First-principles data

Q: What does PBE+D3(BJ) give for a 2D sheet of ordered In0.5Ga0.5Se in P-3m1 (3 layers thick)?
A: The calculated smallest direct gap is 0.901 eV.

Task: estimate the r2SCAN result for a neutral Hf vacancy (5-fold site) in Hf4CN2 in I-4m2 (supercell of 35 atoms).
Answer: density of states within about 0.4 eV of the Fermi level 0.424 states/eV per atom

Task: estimate the r2SCAN+D3(BJ) result for a neutral In vacancy in CsInO2 in P6_3/mmc (supercell of 32 atoms).
Answer: net spin moment of the cell 3 μB and largest spin moment on one atom 0.425 μB

Task: estimate the LDA result for neutral Ti on the Al site (next to 8 Al, 2 Mo and 2 Ti) in Ti3MoAl8 in Amm2 (supercell of 36 atoms).
Answer: density of states within about 0.4 eV of the Fermi level 0.570 states/eV per atom

Q: What does PET-OMat-S (machine-learned potential) give for the (001) surface plane of B20 nickel monosilicide (film 6.8 angstroms in thickness)?
A: The surface energy is 0.9 J/m².

Q: What does PBE+D3(BJ) give for a neutral Cl interstitial in cubic BaCl2 in Fm-3m (24-atom cell)?
A: The net spin moment of the cell is 1 μB and the largest spin moment on one atom is 0.489 μB.

Q: What does PBE give for a neutral Se vacancy (site 2 of 3) in WMoSSe3 in P3m1 (24-atom cell, from the pure elements) (remark: doubtful: it includes the strain energy of another functional's geometry)?
A: The defect formation energy is 2.4 eV.

Task: estimate the PBE0@PBE result for the (100) surface plane of ordered Ca0.5Sr0.5O2 in I422 (film 12.1 angstroms in thickness).
Answer: calculated band gap 4.7 eV

Q: What does rev-vdW-DF2 give for a 2D sheet of PtSeTe in P3m1 (3 layers thick)?
A: The mean distance to the nearest neighbour is 2.616 Å, the height between the outermost atoms is 12.95 Å and the mean spacing of the layers is 5.122 Å.

Task: estimate the SevenNet-0 (machine-learned potential) result for RuNiGeSi in P2_1/m.
Answer: shear modulus (Hill average) 46.08 GPa and Young's modulus (Hill average) 126.6 GPa

Q: What does PBE give for MnP-type WP in Pnma?
A: The volume is 15 Å³ per atom.
When WP (Pnma) is measured, the volume is 14.39 Å³/atom (diffraction).

Q: What does PET-OMat-S+D3(BJ) (machine-learned potential) give for a 2D sheet of Re3Te2Se2Br in P-1 (1L)?
A: The energy of formation is -0.2 eV per atom.

Q: What does PBEsol give for neutral P on the As site (site 1 of 5) in In6PAs5 in P1 (relative to the pure elements, supercell of 24 atoms)?
A: The defect formation energy is 0.0 eV.

Task: estimate the PBE+D3(BJ) result for BiSbTe3 in Cm.
Answer: volume 32 Å³ per atom

Task: estimate the PBEsol result for a neutral K vacancy (next to 4 K and 4 Sb) in cubic tripotassium antimonide in Fm-3m (potassium-rich, 32 atoms/cell) (remark: doubtful).
Answer: defect formation energy 0.6 eV

Task: estimate the PBE+D3(BJ) result for neutral Al on the In site (site 1 of 2) in ordered In0.5Al0.5As in Ima2 (relative to the pure elements, supercell of 32 atoms) (remark: doubtful: it includes the strain energy of another functional's geometry).
Answer: defect formation energy -0.4 eV